PBE run on diamond cubic Si (Fd-3m) finished: average volume per atom = 20.5 Å3/atom [measured: volume 20.02 Å³/atom (diffraction)]
optB86b-vdW run on CdSn₅S₆ (Pm), neutral S_Sn (site 3 of 5), 24-atom cell, from the pure elements (remark: doubtful: it includes the strain energy of another functional's geometry) finished: formation enthalpy = 1.82 eV
PET-OMat-S (machine-learned potential) run on Ag₂NiSn (P4/nmm) (remark: without LO-TO splitting) finished: highest phonon wavenumber at q = 0 (without LO–TO splitting) = 187 cm-1
SevenNet-0 (machine-learned potential) run on AgAlSeTe (I212121), neutral Al-on-Te antisite, 32-atom cell, from the pure elements finished: formation enthalpy = 2.13 eV
LDA run on 3C-SiC (F-43m), P substituting for C, 1 in 27 (remark: doubtful) finished: net spin magnetization integrated over the cell = 0.004 μ_B, maximum site-projected spin moment = 0.000 μ_B
r²SCAN run on CrAu₃(111) (Pm-3m), 4.7 Å film (remark: doubtful) finished: work function φ = 4.94 eV
MEAM (force field) run on B1 AlN(110), 4.3 Å film finished: surface energy σ = 2.81 J m⁻²
MS2 run on NiClI (R3m), 2D form, 2 layers (remark: doubtful) finished: electron affinity χ = 4.11 eV
r2SCAN+SOC run on TaSnS₂Se₂ (Pm), 2D form, 2 layers finished: electronic DOS in a window of about ±0.2 eV centered on the Fermi energy = 0.391 states/eV per atom
BLYP run on ordered Ba₀.₅Sr₀.₅HfO₃ (Cmmm), neutral V_Hf, 30-atom cell, from the pure elements (remark: doubtful: it includes the strain energy of another functional's geometry) finished: formation enthalpy = 16.45 eV
PBEsol run on Cu₂GaBSe₄ (I-4) finished: cell parameter a = 5.384 Å, lattice parameter c = 10.44 Å, theoretical density = 5.744 g/cm³, average distance from each atom to its closest neighbor = 2.198 Å, minimum interatomic distance = 2.080 Å
PBE run on Hf₅Te₄ (I4/m) finished: formation energy = -0.64 eV/atom
optB88-vdW run on RhPb₂(101) (I4/mcm), 4.4 Å film (remark: doubtful: it includes the strain energy of another functional's geometry) finished: surface energy σ = 0.61 J m⁻²
PBEsol run on GaBP₂ (R3m), neutral V_P (next to 3 B and 1 Ga), 28-atom cell, from the pure elements finished: formation enthalpy = 3.52 eV
HSE06 run on Cu₃Sb, (100) slab, about 9 Å thick, with Li for the outermost Cu finished: work function φ = 3.96 eV
SCAN run on In5AlN4As2 (Cm) (remark: doubtful: it includes the strain energy of another functional's geometry) finished: formation energy = -0.16 eV/atom
PBEsol run on K₃P(0001) (P6₃/mmc), 9.7 Å film finished: electron affinity χ = 1.64 eV
HSE06@PBE run on ordered In₀.₅Ga₀.₅Se₀.₅Te₀.₅ (P3m1), 2D form, 3 layers (remark: doubtful) finished: valence band maximum below the vacuum level = 5.55 eV
RPBE run on WC-type NbN (P-6m2), (11-20) surface, 5.9 Å film finished: electronic DOS in a window of about ±0.2 eV centered on the Fermi energy = 0.606 states/eV per atom
r²SCAN run on InP, (110) film, about 8 Å thick, with Sb for the outermost P finished: electron affinity χ = 3.67 eV
LDA run on WRu3 (P63/mmc), (0001) surface, 8.6 Å film finished: electronic DOS in a window of about ±0.2 eV centered on the Fermi energy = 1.002 states/eV per atom
r²SCAN run on ordered Ga₀.₅Al₀.₅P (R3m) finished: cell parameter a = 3.852 Å, lattice parameter c = 19.35 Å
PW91 run on TaWMo, (010) slab, about 14 Å thick (on the ordered crystal's own axes) finished: work function φ = 4.61 eV
SevenNet-0 (machine-learned potential) run on Na₂CuF₄ (P2₁/c), neutral V_F (3-fold site), 28-atom cell, from the pure elements finished: formation enthalpy = 2.88 eV
RPBE run on Zr3ScN4 (Pm-3m), O substituting for N (next to 2 Sc and 4 Zr), 1 in 16 (remark: doubtful: it includes the strain energy of another functional's geometry) finished: ΔE_sub = -1.39 eV
EAM (force field) run on Fe3CoPdNi (Cm) finished: average volume per atom = 12.1 Å3/atom
PBE+D3(BJ) run on vulcanite (CuTe), 2D form, 1 layer finished: average distance from each atom to its closest neighbor = 2.591 Å, thickness t measured between outermost atomic centres = 3.904 Å, cell parameter a = 3.171 Å, length of lattice vector b = 3.957 Å
PBE run on NaMo₃Se₃ (P6₃/m) finished: average volume per atom = 21.7 Å3/atom
PBEsol run on TeSe₅ (P1), neutral V_Se (site 1 of 5), 30-atom cell finished: average nearest-neighbor outward relaxation at the defect site = 0.046 Å, largest host-atom relaxation distance = 0.413 Å
PET-MAD-S 1.6 (machine-learned potential) run on ScInAlN₃ (P3m1) (remark: without LO-TO splitting) finished: highest phonon wavenumber at q = 0 (without LO–TO splitting) = 714 cm-1
optB88-vdW run on NbMo₃O₈, 2D form finished: theoretical electronic band gap = 0.00 eV
PBEsol run on ordered Al₀.₇₅Ga₀.₂₅Sb (P-43m) finished: bulk modulus = 54 GPa